First-principles data

[hybrid DFT (HSE06)] Pt3Au2Cu4 (No. 12): theoretical band-gap energy = 0.00 eV
[AM05] PtAg2Hg2Cu3 (Pmmm) (remark: doubtful: it includes the strain energy of another functional's geometry): heat of formation = 0.06 eV atom⁻¹
[r2SCAN+D3(BJ)] SnSSe (No. 15), two-dimensional crystal, number of layers: 3: theoretical band-gap energy = 1.36 eV; vs observed: SnSSe (alloy, P-3m1): band gap 1.59 eV (nanostructure, diffuse reflectance)
[DFT-PBEsol] Mn4Rh3AuSb4 (No. 215): density ρ = 8.966 g/cm³, mean nearest-neighbour distance = 2.614 Å, lattice parameter a = 6.078 Å, average distance between Rh and its 8 nearest neighbours = 2.612 Å, average distance between Au and its 8 nearest neighbours = 2.694 Å
[DFT (r2SCAN)] In2AlGa5B2P10 (No. 8) (remark: doubtful: it includes the strain energy of another functional's geometry): ΔH_mix relative to InGa3BP5 (R3m) and InAl3BP5 (R3m) = 0.962 meV per atom
[HISS] PbB2ZrO6 (No. 148), neutral boron self-interstitial, supercell of 30 atoms: theoretical max. energy gap near E_F = 3.501 eV, theoretical E_gap (HOMO-LUMO) = 1.572 eV, total spin moment m_s of the cell = 1 Bohr magnetons, max. atomic spin moment m_s = 0.123 Bohr magnetons
[MS0] V2Ir3Zn (No. 123), substitutional aluminum impurity at the zinc site, substituted fraction x = 1/4 (remark: doubtful: it includes the strain energy of another functional's geometry): substitution energy = -1.50 eV
[DFT-PBEsol] Ti3Ta2C4 (C2/m): mean density of states in a window of roughly ±0.2 eV centred on E_F = 0.322 states/eV per atom, Voigt–Reuss–Hill shear modulus = 155.0 GPa, Hill Young's modulus E_H = 382.4 GPa, ν (Hill average) = 0.234, polycrystalline longitudinal sound velocity = 7.030 km s⁻¹, polycrystalline transverse sound velocity = 4.145 km s⁻¹
[hybrid DFT (HSE06)] Ru3Ir2NiAl2 (P4/mmm), (110) surface, 3.9 Å film: theoretical band-gap energy = 0.00 eV
[DFT (r2SCAN)] BaMoF6 (No. 148): heat of formation = -3.25 eV atom⁻¹
[r2SCAN0] wolframite-type InTaO4: theoretical max. energy gap near E_F = 6.451 eV, theoretical E_gap (HOMO-LUMO) = 6.451 eV
[hybrid DFT (HSE06)] Mn5NiS8 (I-4m2), Zn substituting for Mn (4-fold site), 1 in 10 (remark: doubtful: it includes the strain energy of another functional's geometry): substitution energy = -0.17 eV